DFT results

r2SCAN predicts that CaO<sub>6</sub> [No. 70] has a computed band gap of 1.6 eV.

r2SCAN+rVV10 predicts that V<sub>2</sub>NaHSe<sub>2</sub> [No. 38] has a net magnetic moment of 0.0 μB per atom.

HSE06 gives TiCs<sub>2</sub>S<sub>3</sub> [No. 63] a computed band gap of 2.2 eV.

r2SCAN predicts that KIOF<sub>4</sub> [No. 85] has a formation energy of -1.9 eV per atom.

r2SCAN+U gives Mn<sub>4</sub>KNCl<sub>6</sub> [No. 6] a largest atomic moment of 3.91 μB, a magnetisation of 0.00 T and a lead of parallel spins over the best other order of -125 meV per magnetic atom.

r2SCAN predicts that BiHgS2Br [C2/m] has an electronic permittivity by r2SCAN of 8.56.

PBE gives SnMgK<sub>2</sub>Se<sub>4</sub> [No. 121] a density of 3.79 g/cm³, an energy above competing phases of -2 meV/atom and a cohesive energy of 3.10 eV/atom.

Measurements on CrFeRhGe (alloy, Fm-3m) find a saturation moment per atom of 0.725 μB (3 K, saturation magnetisation from M-H curve). r2SCAN gives CrFeRhGe [I-4m2] a largest atomic moment of 2.90 μB, a magnetisation of 0.00 T, a size of the spin polarisation at Fermi level of 0.0 % and a lead of parallel spins over the best other order of -161 meV per magnetic atom.

r2SCAN with independent particles and G0W0's gap predicts that AgSrTeF [No. 129] (gap: G0W0, wavelength: 450, thickness: 500) has a spread of the onset of absorption between polarisations of 1.10 eV, an absorption coefficient at 450 nm of 2.47 per μm, a limiting solar efficiency of a film 500 nm thick of 9.9 % and an electronic permittivity by independent particles of 5.71.

HSE06+D3 gives PtBrCl [No. 14] a formation energy of -0.4 eV per atom.

r2SCAN+rVV10 predicts that Sr<sub>6</sub>SbAsN<sub>2</sub> [No. 225] (non-spin-polarized) has a computed least direct gap of 0.62 eV.

r2SCAN+rVV10 predicts that SnBaAg<sub>2</sub>Se<sub>4</sub> [No. 23] has a net magnetic moment of 0.0 μB per atom.

r2SCAN gives RuEu<sub>2</sub>H<sub>6</sub> [No. 225] a net magnetic moment of 1.6 μB per atom.

When ErBi2O4I (P4/mmm) is measured, the volume is 18.07 Å³/atom (diffraction). PBE gives ErBi2O4I [P4/mmm] a volume of 19 Å³ per atom.

PBE predicts that AlV<sub>6</sub>P [No. 200] has a net magnetic moment of 0.0 μB per atom.

r2SCAN gives Co8H [P-3m1] a net magnetic moment of 1.6 μB per atom.

PBE predicts that Pt<sub>2</sub>MgSc [No. 225] has a formation energy of -1.1 eV per atom.

HSE06 gives Au<sub>3</sub>SBr [No. 51] a computed band gap of 2.0 eV.

PBEsol gives Co<sub>4</sub>NbSc [No. 216] a volume of 12 Å³ per atom.

HSE06 predicts that SnTlF<sub>3</sub> [No. 8] has a computed band gap of 4.1 eV.

r2SCAN gives K2OsTaO6 [P63/mmc] a net magnetic moment of 0.0 μB per atom.

r2SCAN+D4 gives TiYCl<sub>7</sub> [No. 146] a volume of 28 Å³ per atom.

When MoNdBO6 (P21/c) is measured, the volume is 12.36 Å³/atom (292 K, diffraction). r2SCAN+rVV10 predicts that MoNdBO<sub>6</sub> [No. 4] has a volume of 12 Å³ per atom.

r2SCAN+rVV10 gives Ba2MgHg3Bi4 [P-4m2] a net magnetic moment of 0.0 μB per atom.

r2SCAN predicts that Au<sub>3</sub>K<sub>2</sub> [No. 152] has a formation energy of -0.3 eV per atom.

r2SCAN+rVV10 gives Li2CuVS4 [#111] a volume of 21 Å³ per atom.

r2SCAN+U gives Mn<sub>5</sub>Li<sub>11</sub>SbO<sub>18</sub> [No. 9] (remark: the magnetic order is undecided) a largest atomic moment of 2.63 μB and a magnetisation of 0.57 T.

r2SCAN+rVV10 predicts that BaNaP [No. 216] has a density of 3.27 g/cm³ and a cohesive energy of 3.23 eV/atom.

r2SCAN+rVV10 gives Cs2HgSnS4 [I-42m] a density of 4.96 g/cm³ and a cohesive energy of 3.17 eV/atom.

r2SCAN predicts that PbSc<sub>3</sub> [No. 221] has a largest atomic moment of 0.68 μB, a magnetisation of 0.34 T, a size of the spin polarisation at Fermi level of 61 % and a lead of parallel spins over the best other order of 50 meV per magnetic atom.

Experimentally, Hg2Ag3 (paraschachnerite, Cmcm) has a density of 12.98 g/cm³. r2SCAN predicts that Hg<sub>2</sub>Ag<sub>3</sub> [No. 166] (non-spin-polarized) has a density of 12.08 g/cm³, a cohesive energy of 1.86 eV/atom and a states at Fermi level of 0.265 per eV per atom.

In the lab, VOCl (Pmmn) shows a density of 3.44 g/cm³ (FeOCl type, 293 K, pycnometry). r2SCAN+U+rVV10 gives VOCl (vanadium(III) oxychloride) [No. 59] a density of 3.46 g/cm³ and an energy above competing phases of -27 meV/atom.